DFT results

| Crystal | Symmetry | Case | Functional | Remark | Result | lab value |
|---|---|---|---|---|---|---|
| AlGaS3 | R3c | - | PET-OMat-S (machine-learned potential) | - | bulk modulus 89 GPa | - |
| Sn3S4TeSe | P3m1 | - | r²SCAN+rVV10 | - | density of states within about 0.4 eV of the Fermi level 0.169 states/eV per atom | - |
| rock-salt ZrC | Fm-3m | - | GGA-PBEsol | - | volume 12.7 Å³ per atom | volume = 12.98 Å³/atom (298 K, diffraction) |
| IrCu | P4/mmm | (110) face, t_film = 11.3 Å | GGA-PBE | doubtful: it includes the strain energy of another functional's geometry | surface energy 2.12 J/m² | - |
| ZrNb2Ga9 | C2/m | - | GGA-PBEsol | - | volume 16.0 Å³ per atom | - |
| HfTiS2Se2 | P-3m1 | neutral native Ti interstitial (Ti_i), 24-atom cell, chemical potentials of the pure elements | SevenNet-0 (machine-learned potential) | doubtful: it includes the strain energy of another functional's geometry | formation energy -2.33 eV | - |
| Ga5AlN6 | P31m | (10-10) face, t_film = 14.4 Å | PET-OMat-S (machine-learned potential) | - | surface energy 1.68 J/m² | - |
| GaAlNP | R3m | (11-20) surface, 5.3 Å film | DFT-LDA | - | calculated band gap 0.62 eV | - |
| Mo3WSi8 | Immm | - | PET-MAD-S 1.6 (machine-learned potential) | - | shear modulus (Hill average) 179.2 GPa; Young's modulus (Hill average) 410.4 GPa; Poisson's ratio (Hill average) 0.145; longitudinal speed of sound in a polycrystal 7.716 km/s; transverse speed of sound in a polycrystal 4.971 km/s; elastic Debye temperature 686.0 K | - |
| CdZn5O6 | Pmm2 | Ni substituting for Zn (site 1 of 3), 1 in 10 | GGA-PBE | - | lattice constant a 3.314 Å; lattice constant b 10.16 Å; lattice constant c 4.637 Å; mean distance from the doped site to its 4 nearest neighbours 1.985 Å; change in volume per atom -0.506 % | - |
| Sc3AlIn2N6 | P31m | neutral native N interstitial (N_i), periodic cell with 36 atoms | r²SCAN | - | calculated widest gap near the Fermi level 0.651 eV; calculated gap between filled and empty levels 0.651 eV | - |
| HfFe2 | Fd-3m | substitutional Zr impurity at the Hf site (Zr_Hf), site fraction 1/8 | SevenNet-l3i5 (machine-learned potential) | - | substitution energy 0.21 eV | - |